DFT results

tetragonal Cs<sub>2</sub>AgAuCl<sub>6</sub> in I4/mmm, #139 was studied in r²SCAN+rVV10, where its modulus of elasticity in shear equals 12 GPa and its Young modulus equals 31 GPa.
Within DFT (r2SCAN), rhombohedral Zr<sub>2</sub>Co<sub>3</sub>Ga in R-3m, #166 is found to have a crystallographic density D<sub>x</sub> of 8.05 g/cm3, an E<sub>hull</sub> (compound itself excluded from the hull) of 62 meV atom⁻¹, a cohesive energy of 5.07 eV/atom and a N(E<sub>F</sub>) of 0.80 per eV per atom.
monoclinic PbHfSe<sub>3</sub> in P2<sub>1</sub>/m, #11 was studied in r²SCAN+rVV10, where its calculated E<sub>g</sub> equals 0.75 eV.
Within DFT-PBE, cubic GaZr<sub>4</sub>Se<sub>8</sub> in F-43m, #216 is found to have a net magnetic moment μ of 0.00 μB per atom.
MgCd4O5 in I-4 was studied in r²SCANh, where its average volume per atom equals 15.2 Å³ per atom.
Within DFT (r2SCAN), Y2Mn6O9 in C2/m is found to have a formation energy of -2.41 eV/atom.
monoclinic Mn<sub>3</sub>Fe<sub>2</sub>Se<sub>6</sub> in C2, #5 was studied in hybrid DFT (HSE06), where its calculated minimum direct energy gap equals 1.65 eV.
Within DFT (r2SCAN), monoclinic NaO<sub>2</sub> in P2<sub>1</sub>/c, #14 is found to have a crystallographic density D<sub>x</sub> of 2.30 g/cm3, an E<sub>hull</sub> (compound itself excluded from the hull) of -41 meV atom⁻¹ and a cohesive energy of 3.10 eV/atom. As measured, NaO2 (Fm-3m) has a density of 2.2 g/cm³.
tetragonal V<sub>4</sub>O<sub>9</sub>F<sub>2</sub> in I4mm, #107 was studied in r²SCAN+U, where its formation energy equals -2.33 eV/atom.
Within r²SCAN+rVV10, orthorhombic InSrTl$_3$Te$_3$ in Fmm2 is found to have a calculated E<sub>g</sub> of 0.30 eV.
Within r²SCAN+rVV10, monoclinic RuICl<sub>7</sub> in C2, #5 (remark: the magnetic order is undecided) is found to have a largest local moment of 1.18 μ_B, a saturation magnetization of 0.00 T and an energy of the lowest non-ferromagnetic order relative to the ferromagnetic state of -1 meV per magnetic atom.
LaCu2AuSi in I4mm was studied in DFT (r2SCAN), where its net magnetic moment μ equals 0.00 μB per atom.
B1 MnO (start: HSE06) was studied in G0W0@HSE06, where its QP energy gap E<sub>g</sub> from HSE06-based G0W0 equals 3.67 eV, its minimum spin-conserving direct band gap (HSE06+G0W0) equals 4.27 eV, its exchange splitting of the conduction band minimum from G0W0 on top of HSE06 equals 0.00 eV and its energy separation between spin-up and spin-down valence band maxima from one-shot GW on HSE06 equals 0.00 eV. As measured, MnO (Fm-3m) has a band gap of 3.6 eV (298 K).
Within DFT (r2SCAN), monoclinic Li<sub>4</sub>(PO<sub>4</sub>)F in P2<sub>1</sub>, #4 is found to have a crystallographic density D<sub>x</sub> of 2.44 g/cm3, an E<sub>hull</sub> (compound itself excluded from the hull) of 4 meV atom⁻¹ and a cohesive energy of 4.89 eV/atom.
Within r²SCAN+U+rVV10, TlTiCl3 in Cmcm is found to have a calculated E<sub>g</sub> of 1.62 eV.
cubic LiF in Pm-3n, #223 was studied in DD-r²SCANH, where its smallest vertical gap relative to the band gap E<sub>g</sub>, both from DD-r2SCANH equals 0.00 eV.
spinel CdAl2O4 in Fd-3m was studied in DFT-PBE, where its formation energy equals -2.41 eV/atom. In experiments on CdAl2O4 (Fd-3m), the formation enthalpy is -1917 kJ/mol (298 K, Kubaschewski's thermochemical tables).
Within DFT-PBE, hexagonal Lu<sub>2</sub>Hf<sub>2</sub>SiS<sub>3</sub> in P6<sub>3</sub>/mmc, #194 (non-spin-polarized) is found to have a crystallographic density D<sub>x</sub> of 8.93 g/cm3, a cohesive energy of 5.66 eV/atom and a N(E<sub>F</sub>) of 0.66 per eV per atom.
KPO3 in P212121 was studied in DFT (r2SCAN), where its average volume per atom equals 16.0 Å³ per atom. Experiment gives KPO3 (Pnma) a volume of 17.11 Å³/atom (diffraction).
cubic CsMgI<sub>3</sub> in Pm-3m, #221 was studied in r²SCAN+rVV10, where its crystallographic density D<sub>x</sub> equals 4.55 g/cm3, its E<sub>hull</sub> (compound itself excluded from the hull) equals 44 meV atom⁻¹ and its cohesive energy equals 2.82 eV/atom.
tetragonal Cu<sub>2</sub>VO<sub>4</sub> in I4<sub>1</sub>/amd, #141 was studied in DFT (r2SCAN) (remark: the magnetic order is undecided), where its largest local moment equals 0.39 μ_B, its saturation magnetization equals 0.00 T and its unsigned degree of spin polarisation at E<sub>F</sub> equals 0.0 %.
Within r²SCAN+rVV10, Fr2Se2 in P-62m is found to have a net magnetic moment μ of 0.00 μB per atom.
Within hybrid DFT (HSE06), monoclinic Ga<sub>2</sub>S<sub>3</sub> in Cc, #9 is found to have a calculated E<sub>g</sub> of 2.98 eV. Measurements on it find a band gap of 3.05 eV (monoclinic, single crystal, 300 K, thermoreflectance).
tetragonal Cs<sub>2</sub>CoMnO<sub>4</sub> in I-4, #82 was studied in r²SCAN+rVV10, where its crystallographic density D<sub>x</sub> equals 5.19 g/cm3, its E<sub>hull</sub> (compound itself excluded from the hull) equals 56 meV atom⁻¹ and its cohesive energy equals 4.40 eV/atom.